{"compound": "Ta3Ti2B6 (111) surface", "space_group": "Cmmm", "method": "r²SCAN", "vacuum work function [eV]": 4.3}
{"compound": "FeSi-type TcSi", "method": "r²SCAN", "bulk elastic modulus [GPa]": 242}
{"compound": "TaTl3Se2S2 (010) surface", "space_group": "Fmm2", "method": "r2SCAN+rVV10", "CBM depth below vacuum (semi-local functional) [eV]": 2.97, "semilocal ionization energy [eV]": 5.02}
{"compound": "V5Ge3B (10-10) surface", "space_group": "P63/mcm", "method": "RPBE", "DFT-RPBE adsorption energy E_ad of molecularly adsorbed H2 [eV]": -0.21}
{"compound": "BaMn2Fe4O11", "space_group": "P63/mmc", "method": "r2SCAN+U", "mass per unit volume [g/cc]": 5.60, "energy above the lowest-energy combination of other phases [meV per atom]": 51}
{"compound": "rock-salt baria", "method": "HSEsol", "remark": "without LO-TO splitting", "ω_max(Γ) [cm-1]": 106, "experimental value": "highest zone-centre phonon 146 cm⁻¹ (infrared TO mode)"}
{"compound": "RuSn11Ba4O16 (01-1) surface", "space_group": "P1", "method": "r²SCAN", "surface energy per unit area [J m⁻²]": 0.4}
{"compound": "NaCl-type cadmium(II) selenide", "system": "non-spin-polarized", "method": "r2SCAN+rVV10", "mass per unit volume [g/cc]": 7.03, "E_coh [eV/atom]": 2.68, "electronic DOS g(E_F) [per eV per atom]": 0.043, "experimental value": "CdSe (P63mc): cohesive energy 484 kJ/mol (heats of formation); CdSe (hexagonal, P63mc): density 5.67 g/cm³"}